First-principles data

zirconium tantalum boride ZrTa₃B₄ (Pmm2)
functional: DFT-r2SCAN
bulk modulus: 262 GPa

yttrium copper telluride Y₂CuTe (Cmcm)
functional: r2SCAN+rVV10
bulk modulus: 69 GPa

silver lead bromide AgPbBr₃ (R3c)
functional: r2SCAN+rVV10
bulk modulus: 32 GPa

Ho-Ni-Bi compound Ho₅Ni₂Bi (I4/mcm)
functional: DFT-r2SCAN
bulk modulus: 65 GPa

sodium erbium bismuth bromide Na₂₄Er₇BiBr₄₈ (P1̄)
functional: r2SCAN+rVV10
bulk modulus: 22 GPa

B2 iron monosilicide
functional: DFT-PBEsol
bulk modulus: 261 GPa
measured: bulk modulus = 225 GPa (powder, experimental equation of state to 67 GPa)

Ba-Mg-Al compound Ba₂Mg₂Al₁₅ (R3̄m)
functional: r2SCAN+rVV10
bulk modulus: 62 GPa

Sc2TeS2 (Immm)
functional: r2SCAN+rVV10
bulk modulus: 57 GPa